Computed values

SrLiAgAlSe4 (space group C2, #5) by DFT-PBEsol → ρ_calc 4.802 g/cc, nearest-neighbor distance averaged over all atoms 2.543 Å, average distance between Ag and its 5 nearest neighbours 2.843 Å, average distance between Li and its 5 nearest neighbours 2.842 Å
Ti3AuH3 (space group Pm-3n, #223), neutral C interstitial defect (C(i)), 28-site supercell, all Δμ = 0 relative to the elemental phases by r2SCAN+SOC (remark: doubtful: it includes the strain energy of another functional's geometry) → defect formation energy 1.96 eV
Sc2ZrCo3 (space group P4/mmm) by DFT-r2SCAN → bulk modulus 112 GPa
(010)-oriented Ca4AuSnN2 surface (space group Amm2, #38), thickness t = 7.0 Å by DFT-r2SCAN → surface formation energy 1.06 J m-2
Ta11Nb (space group Cmmm) by HSEsol → calculated bandgap 0.00 eV
Co3CuAu5In6 (space group P31m, #157), dopant pair: middle by DFT-r2SCAN (remark: doubtful: it includes the strain energy of another functional's geometry) → pairwise interaction energy ΔE_int (positive = repulsive) 0.454 eV
Sb4Te4Se3S (space group P1) by DFT-PBEsol → G_VRH 11.38 GPa, Young's modulus (Voigt–Reuss–Hill average) 29.03 GPa, maximum zone-centre phonon frequency ω_max of the modelled cell 297.3 cm-1, mixing enthalpy with respect to C2/m SbTeSe and C2/m SbTeS 1.988 meV/atom, Poisson's ratio (Voigt–Reuss–Hill average) 0.275, longitudinal sound speed in the polycrystalline material 2.459 km s⁻¹
Pb2SSe (space group P4/nmm, #129), neutral antisite Se on the S sublattice (Se(S)), simulation box of 32 atoms by vdW-DF-cx → calculated largest gap near EF 0.292 eV, calculated energy separation between the highest filled and lowest empty states 0.292 eV [expt.: undoped PbS0.5Se0.5 (alloy, Fm-3m): band gap = 0.33 eV (300 K)]
Sr4CaO5 (space group I4/m, #87) by DFT-PBEsol → bulk modulus 97 GPa
(100)-oriented Zr2AuGe2 surface (space group P4/mbm, #127), thickness t = 3.4 Å by DFT-PBEsol → surface formation energy 1.62 J m-2
Ga6P5As (space group P-4m2, #115), P-site S (S(P)) (site 3 of 3), sublattice concentration 1/20 by DFT-r2SCAN → ΔE_sub 0.76 eV
ScAgGa (space group P-6m2, #187), Ag-site Pd (Pd(Ag)), 16.7% Pd doping by SOGGA → average DOS within approximately ±0.4 eV of the Fermi level 0.634 states/eV per atom
Ca3TaNb3N8 (space group R-3m) by MN15-L → average DOS within approximately ±0.4 eV of the Fermi level 0.234 states/eV per atom
Cu2ZnSnSe4 (space group I-42m), Co substituting for Cu, 1 in 8 by DFT-r2SCAN → lattice parameter a 5.717 Å, cell length c 11.39 Å, mean distance between the dopant and its 4 nearest neighbours 2.409 Å, ΔV/V (per-atom volumes) 0.724 %
Ta5Nb3C2N2 (space group P3m1, #156), neutral vacancy on the C sublattice (V(C)) (site 2 of 2), 48-site supercell, all Δμ = 0 relative to the elemental phases by DFT-r2SCAN → defect formation energy 3.11 eV
CoPt5, (110) film, about 8 Å thick ({100} on the underlying cubic axes), with Fe for the outermost Co by DFT-HSE06 → calculated bandgap 0.00 eV
(010)-oriented VMo2 surface (space group Cmcm, #63), thickness t = 6.5 Å by DFT-PBEsol → surface formation energy 3.31 J m-2
Y3Cu4Zn2 (space group C2/m, #12) by SevenNet-l3i5 (machine-learned potential) → cell volume per atom 19.0 A^3/atom
Ba2Pd4CuSn3 (space group P-4m2) by r2SCAN+SOC → average DOS within approximately ±0.4 eV of the Fermi level 0.548 states/eV per atom
Nb3Au2 (space group I4/mmm) by r2SCAN+rVV10 → average DOS within approximately ±0.4 eV of the Fermi level 0.611 states/eV per atom
TlPO3 (space group P2_1/c, #14) by DFT-r2SCAN → calculated Eg (direct) 4.506 eV
YPo (space group Fm-3m, #225), neutral antisite Y on the Po sublattice (Y(Po)), supercell size: 32 atoms, chemical potential limit: Y-rich by vdW-DF2 (remark: doubtful: it includes the strain energy of another functional's geometry) → defect formation energy 1.92 eV
Sr3CaAl8 (space group Cm, #8), neutral vacancy on the Al sublattice (V(Al)) (site 2 of 4), 36-site supercell, all Δμ = 0 relative to the elemental phases by r2SCAN-L (remark: doubtful: it includes the strain energy of another functional's geometry) → defect formation energy 1.15 eV
(11-20)-oriented TaNiGa surface (space group P-6m2, #187), thickness t = 10.3 Å by optPBE-vdW → calculated bandgap 0.00 eV
(110)-oriented InSnI3 surface (space group C2/m, #12), thickness t = 8.6 Å by SOGGA → ionization potential 5.54 eV
V6CrGe (space group Pm-3), neutral H interstitial, 32-atom cell, from the pure elements by TPSS (remark: doubtful: it includes the strain energy of another functional's geometry) → defect formation energy -0.18 eV
Cd3Zn3Se2Te4 (space group P3m1), Mn substituting for Zn (site 2 of 3), 1 in 9 by PET-OMat-S+D3(BJ) (machine-learned potential) → ΔE_sub 0.55 eV
Ba2CaReO6 (space group Fm-3m), La substituting for Ba, 1 in 8 by DFT-HSE06 → average DOS within approximately ±0.4 eV of the Fermi level 0.329 states/eV per atom
MgScPtCu (space group F-43m, #216), Pt-site Pd (Pd(Pt)), sublattice concentration 1/8 by optB88-vdW (remark: doubtful: it includes the strain energy of another functional's geometry) → ΔE_sub 0.74 eV
(100)-oriented CaRhNiSi2 surface (space group I-4m2, #119), thickness t = 5.9 Å by DFT-PBEsol → surface formation energy 1.63 J m-2
HfTiMoPd (space group P4mm), (110) surface, 9.1 Å film by mBEEF → average DOS within approximately ±0.2 eV of the Fermi level 0.887 states/eV per atom
Ni2Sn3 (space group R-3c), (10-11) surface, 10.5 Å film by DFT (LDA) → average DOS within approximately ±0.2 eV of the Fermi level 0.542 states/eV per atom